DFT results

When tetragonal USbBi (No. 129) is calculated with SevenNet-0 (machine-learned potential), the volume is 29 Å³/atom.
When rhombohedral LiAuF2 (No. 166) is calculated with SevenNet-0 (machine-learned potential) (remark: without LO-TO splitting), the top optical phonon is 475 cm-1.
When tetragonal ordered W0.5Mo0.5Ni (No. 123) is calculated with RPA@r2SCAN, the energy of formation is 0.1 eV/atom.
We ran PBEsol on trigonal HfTaNb (No. 156) and found that its bulk modulus is 160 GPa.
When orthorhombic Ca5Sc3 (No. 65) is calculated with PBEsol, the density of states within about 0.2 eV of the Fermi level is 1.964 states/eV per atom, the shear modulus (Hill average) is 7.28 GPa, the Young's modulus (Hill average) is 19.96 GPa, the Poisson's ratio (Hill average) is 0.371, the longitudinal speed of sound in a polycrystal is 4.055 km/s and the transverse speed of sound in a polycrystal is 1.835 km/s.
We ran r2SCAN on rhombohedral Fe3Cu4 (No. 146) and found that its density of states within about 0.2 eV of the Fermi level is 0.619 states/eV per atom, its spin polarisation near the Fermi level is -52.71 % and its largest spin moment on one atom is 2.933 μB.
When tetragonal Mg2HgZnS4 (No. 121) (+2.25% [100]/[001] shear strain) is calculated with r2SCAN, the calculated smallest direct gap is 2.148 eV.
We ran HSE06 on tetragonal CaSrV2O6 (No. 121) (pressurized to 4 GPa) and found that its calculated band gap is 0.0 eV.
When C6H8N2O2 (P21/c) is calculated with PBEsol+D3, the hole mass (harmonic mean over directions) is 2.345 m_e.
We ran PBEsol on tetragonal Ba2GaTaO6 (No. 139) (at the lattice parameters of Sr2GaTaO6) and found that its mean distance to the nearest neighbour is 2.126 Å and its mean distance from the Ba site to its 12 nearest neighbours is 2.785 Å.
When PbSn2CdS4 (P2/m) is calculated with HSE06 (remark: doubtful: it includes the strain energy of another functional's geometry), the energy of formation is -0.4 eV/atom.
We ran vdW-DF-cx on trigonal CaZn7O8 (No. 156) and found that its calculated smallest direct gap is 1.251 eV.
We ran SevenNet-l3i5 (machine-learned potential) on trigonal Hg6S2SeTe3 (No. 156) and found that its volume is 33 Å³/atom.
When tetragonal bismuth oxytelluride (No. 139) is calculated with HSE06, the calculated smallest direct gap is 1.722 eV.
We ran PBEsol on monoclinic NaAlCr2O8 (No. 12) and found that its energy of formation is -2.1 eV/atom.
We ran PBEsol on CaMgNiGa2 (P4/mmm) and found that its energy of formation is -0.3 eV/atom.
Experimentally, C4H7I2NS2 (Cc) has a = 16.121, b = 5.95, c = 13.105 Å (293 K, X-ray diffraction, on the paper's own axes). When monoclinic C4H7I2NS2 (No. 9) (uniaxial strain ε = +1.6% along [010]) is calculated with r2SCAN, the lattice constant a is 16.25 Å, the lattice constant b is 6.085 Å, the density is 2.512 g/cm³, the mean distance to the nearest neighbour is 1.410 Å, the shortest distance from N to its first shell of neighbours is 1.321 Å and the longest distance from N to its first shell of neighbours is 1.463 Å.
We ran r2SCAN on tetragonal Ca2ScNbO6 (No. 123) and found that its volume is 13 Å³/atom.
We ran HSEsol on rhombohedral V3Ru3Ga2 (No. 160) and found that its volume is 13 Å³/atom.
When cubic HfPdAgAl (No. 216) is calculated with PBEsol, the volume is 17 Å³/atom.
When orthorhombic TiPt3Au2 (No. 65) is calculated with HSE06, the volume is 16 Å³/atom.
We ran r2SCAN on tetragonal TiV2N (No. 129) (at the lattice parameters of ZrV2N) and found that its density of states within about 0.2 eV of the Fermi level is 0.819 states/eV per atom.
When monoclinic Sr2GeS3 (No. 15) is calculated with HSE06, the calculated band gap is 3.1 eV.
We ran HSE06 on tetragonal CoPt6Ni (No. 123) and found that its density of states within about 0.2 eV of the Fermi level is 0.510 states/eV per atom, its spin polarisation near the Fermi level is 4.13 % and its largest spin moment on one atom is 2.462 μB.
When SbRuO3 (Pm-3m) is calculated with revTPSS, the refractive index at 193 nm is 1.653 and the extinction coefficient at 193 nm is 2.160.
When trigonal Hf3Zr6Ti3Fe2Se4 (No. 157) (pressurized to 1.5 GPa) is calculated with r2SCAN, the volume is 18 Å³/atom.
When tetragonal ZrScTi2Ni8In4 (No. 139) (at the lattice parameters of ZrScTi2Ni8Al4) is calculated with r2SCAN, the density of states within about 0.4 eV of the Fermi level is 0.630 states/eV per atom.
When monoclinic Cs2InSb (No. 11) (uniaxial strain ε = -0.5% along [010]) is calculated with revTPSS, the hole mass (harmonic mean over directions) is 1.203 m_e.
When Cs2TaOI5 (I4mm) is calculated with LDA, the volume is 37 Å³/atom.
We ran PET-OMat-S (machine-learned potential) on RbLiIrCl6 (P312) and found that its volume is 29 Å³/atom.
When rhombohedral Na2MgHgF6 (No. 146) is calculated with r2SCAN, the volume is 13 Å³/atom.
We ran MS-PBEl on orthorhombic C2N2Se3 (No. 62) and found that its hole mass (harmonic mean over directions) is 1.355 m_e.